When the (11-20) surface of ScHfN (P3m1) (4.8 Å film) is calculated with r2SCAN meta-GGA, the surface energy per unit area is 2.1 J m-2.
When the neutral O vacancy (V(O)) (next to 1 Cd and 5 Mg) in ZnCd4Mg3O8 (Pmm2) (32-atom supercell, referenced to the pure elements) is calculated with AM05 (remark: doubtful: it includes the strain energy of another functional's geometry), the formation enthalpy is 5.1 eV.
When the (11-20) VPbAsO6 surface (P312) (slab thickness = 5.0 Å) is calculated with HSE06 hybrid DFT, the surface energy per unit area is 0.1 J m-2.
We ran r²SCAN+D3(BJ)-ATM on InPd4Sr2As3 (C222) and found that its DOS within ~0.4 eV of EF is 0.508 states/eV per atom.
We ran DFT (PBEsol) on a neutral Ge-on-Ti antisite (Ge(Ti)) (11-fold site) in Ti5Ge2Sb (I4/mcm) (32-atom supercell, referenced to the pure elements) (remark: doubtful: it relaxed to a cell whose proportions differ from the given one's by over 8%) and found that its formation enthalpy is 1.6 eV.
We ran MACE-MPA-0 (machine-learned potential) on Mg3Sc4Cu (P4/mmm) and found that its ΔEf is -0.1 eV/atom.
When N replacing B (N(B)) in dicobalt boride (Co2B) (I4/mcm) (site fraction 1/8) is calculated with r2SCAN meta-GGA (remark: doubtful), the energy of substitution is 2.8 eV.
We ran HISS on the (010) Cd3Se2Te surface (Imm2) (slab thickness = 6.6 Å) and found that its EA is 3.7 eV.
We ran SOGGA11 on Zr7In (Fm-3m) and found that its DOS within ~0.4 eV of EF is 1.426 states/eV per atom.
When Zn replacing Cd (Zn(Cd)) in CdMgRb2F6 (Fm-3m) (site fraction 1/4) is calculated with DFT (PBEsol), the energy of substitution is -0.3 eV.
We ran DFT-LDA on dicesium pentafluoroaluminate (Cs2AlF5) (P4/mmm) and found that its average volume per atom is 18 Å^3/atom. Measurements on Cs2AlF5 (Pmn21) find a volume of 19.29 Å³/atom (295 K, diffraction).
When Bi replacing vanadium (Bi(V)) (site 2 of 2) in V2Mo2S3Se5 (Pm) (site fraction 1/4) is calculated with DFT (PBEsol), the DOS within ~0.4 eV of EF is 0.509 states/eV per atom, the spin polarization near EF is 4.05 % and the largest local magnetic moment (spin contribution) is 0.615 μB.
When the (110) monoclinic aluminum orthoniobate surface (C2/m) (slab thickness = 10.7 Å) is calculated with DFT (PBEsol), the valence band maximum below the vacuum level is 7.1 eV.
When Hg replacing Cd (Hg(Cd)) in ordered Mg0.75Cd0.25O (Pmn21) (site fraction 1/4) is calculated with DFT (PBEsol), the energy of substitution is 1.6 eV.
We ran DFT-LDA on the (100) surface of Ba4AsBr5 (Immm) (4.9 Å film) and found that its EA is 1.5 eV.
We ran HISS on the (11-20) surface of Mo2AlC (R3m) (9.0 Å film) and found that its DOS within ~0.2 eV of EF is 0.463 states/eV per atom.